- ordered In0.75Al0.25P (space group I-42m): HSE06 calculated band gap E_g 2.0 eV [expt.: In0.75Al0.25P (alloy, P63mc): band gap 2.05 eV (nanostructure, 300 K, cathodoluminescence)]